Crystal; Symmetry; Case; Method; Remark; Result; measured
Ta10Ge3Si3; Fmm2; +2% uniaxial strain along [100]; PBE; -; mean atomic volume 16.6 Å³ per atom; -
AsSbSeTe2; -; two-dimensional (2D) nanosheet; HSE06; -; conduction band minimum below the vacuum level 4.21 eV; -
PtCoGeSi; P4mm; -; PET-OMat-S (machine-learned potential); -; mean atomic volume 13.9 Å³ per atom; -
GeSnSe4; -; two-dimensional (2D) nanosheet, +2.4% biaxial strain in its plane; PET-OMAD-S (machine-learned potential); -; "elastic strain energy 11.56 meV per atom; average in-plane stress (tensile positive) 1.819 N/m"; -
MoReSe4; P-6m2; -; PBE+D3(BJ); -; density of states N(E) averaged over approximately EF ± 0.2 eV 0.564 states/eV per atom; -
WN; P63/mmc; -4.5% biaxial strain in the (0001) plane; PBEsol; -; mean atomic volume 9.3 Å³ per atom; unstrained WN (P-6m2): volume = 10.23 Å³/atom (diffraction)
CdZn2Se3; P63mc; -; PBEsol; doubtful: it includes the strain energy of another functional's geometry; formation energy per atom -0.55 eV atom⁻¹; -
YTe3; Cmcm; +1.5% shear strain between [010] and [001]; PBE+D3(BJ); -; "density of states N(E) averaged over approximately EF ± 0.2 eV 0.237 states/eV per atom; elastic strain energy 0.395 meV per atom; shear stress σs 0.288 GPa"; -
K2ReF4Cl2; P4/mmm; at 1.5 GPa; PBE; doubtful; density of states N(E) averaged over approximately EF ± 0.2 eV 0.413 states/eV per atom; -
SnSc2Te4; R-3m; -; rVV10; -; "harmonic average of the effective mass of holes over crystal directions 0.484 m0; Hill-averaged shear modulus GH 17.35 GPa; Young's modulus (Voigt–Reuss–Hill average) 44.25 GPa; C11 65.52 GPa; C12 20.59 GPa"; -
LiNbO3; C2/m; +1.6% uniaxial strain along [010]; PBEsol; -; "a-axis lattice constant 4.999 Å; unit cell dimension b 9.778 Å; lattice constant c 5.046 Å; D_calc 4.054 g/cm3; mean nearest-neighbour (NN) spacing 1.964 Å; shortest Li nearest-neighbour distance 2.033 Å"; unstrained LiNbO3 (R3c): density = 4700 kg/m³ (single crystal, trigonal 3m)
GeAs2S4; Pnma; -; PBE; -; effective mass of electrons 0.29 m0; -